DFT results

HSE predicts that CoAgTe₄ (P2/m) (at a pressure of 1.5 GPa) has a calculated energy band gap of 0.00 eV.

Measurements on Sn2Nb2O7 (pyrochlore, cubic, Fd-3m) find a band gap of 2.22 eV (powder, UV-vis diffuse reflectance). evGW0@r2SCAN predicts that Sn2Nb2O7 (C2/m) has a calculated energy band gap of 3.25 eV.